Computed values

ScGaO3 [P63cm] / PBE0 / cell volume per atom 10.8 A^3/atom
Bi3ScO6 [R-3] / r2SCAN meta-GGA / cell volume per atom 15.3 A^3/atom
L21 Cu2HfAl / BEEF-vdW / cell volume per atom 15.1 A^3/atom
Bi3Se2S2 [C2/m] / r²SCAN+rVV10 / cell volume per atom 29.4 A^3/atom
ZnTiNb2O8 [P2] / r²SCAN+rVV10 / cell volume per atom 10.9 A^3/atom
Ba3SrI8 [Pm] / r2SCAN meta-GGA / cell volume per atom 42.5 A^3/atom
Y3C2 [C2/m] / r2SCAN meta-GGA / cell volume per atom 20.5 A^3/atom
In2TeS4 [I-4] / r²SCAN+rVV10 / cell volume per atom 26.3 A^3/atom
In2V2O7 [Cm] / HSE06 hybrid DFT / cell volume per atom 13.3 A^3/atom
Li4LaP2 [R-3m] / r2SCAN meta-GGA / cell volume per atom 17.1 A^3/atom
zinc-blende ZnS / r2SCAN meta-GGA / cell volume per atom 19.6 A^3/atom; vs experimental value: volume = 19.09 Å³/atom (diffraction)
cubic BaSnO3 [Pm-3m] / r2SCAN meta-GGA / cell volume per atom 14.1 A^3/atom; vs experimental value: volume = 13.87 Å³/atom (diffraction)
MnNi5 [Cmmm] / r2SCAN meta-GGA / cell volume per atom 11.0 A^3/atom
ErCrTeO6 [P-31c] / HSE06 hybrid DFT / cell volume per atom 12.0 A^3/atom
Mn2Ti3O8 [R-3m] / HSE06 hybrid DFT / cell volume per atom 11.7 A^3/atom
fcc Ni / r2SCAN meta-GGA / cell volume per atom 10.5 A^3/atom; vs experimental value: volume = 10.94 Å³/atom (293 K, diffraction)
Sc5SbSe4 [Immm] / r²SCAN+rVV10 / cell volume per atom 21.2 A^3/atom
wurtzite-derived Zn3MoN4 / r²SCANh / cell volume per atom 12.1 A^3/atom; vs experimental value: volume = 12.33 Å³/atom (295 K, diffraction)
Sr2AuSb [Fm-3m] / vdW-DF-cx / cell volume per atom 29.4 A^3/atom
AgZn2GaSe4 [I-42m] / r2SCAN meta-GGA / cell volume per atom 23.8 A^3/atom
SrCaO2 [R-3m], without spin polarization / r²SCAN+rVV10 / cell volume per atom 15.3 A^3/atom
MgAl [I4_1/amd] / r2SCAN meta-GGA / cell volume per atom 18.9 A^3/atom
In2SnTe [I-42d] / HSE06 hybrid DFT / cell volume per atom 36.5 A^3/atom
LuPdGa [P-62m] / r2SCAN meta-GGA / cell volume per atom 18.4 A^3/atom
α-SeO2 / r²SCAN+rVV10 / cell volume per atom 14.5 A^3/atom; vs experimental value: volume = 14.58 Å³/atom (139 K, diffraction)
AgGa5S8 [P-42m] / HSE06 hybrid DFT / cell volume per atom 22.2 A^3/atom
SrRu2B2 [I4/mmm] / r2SCAN meta-GGA / cell volume per atom 16.8 A^3/atom
MgFe4Al [F-43m] / r2SCAN meta-GGA / cell volume per atom 13.7 A^3/atom
SrZrO3 [Pnma] / r2SCAN meta-GGA / cell volume per atom 13.9 A^3/atom; vs experimental value: volume = 13.79 Å³/atom (diffraction)
Mg4TeSe3 [Pmn2_1] / r²SCAN+rVV10 / cell volume per atom 27.7 A^3/atom
beta-MgMoO4 [C2/m], no spin / r²SCAN+U+rVV10 / cell volume per atom 13.2 A^3/atom; vs experimental value: MgMoO4 (C2/m): volume = 13.23 Å³/atom (293 K, diffraction)
Ag2CdSiS4 [Pmn21] / r²SCAN+rVV10 / cell volume per atom 21.9 A^3/atom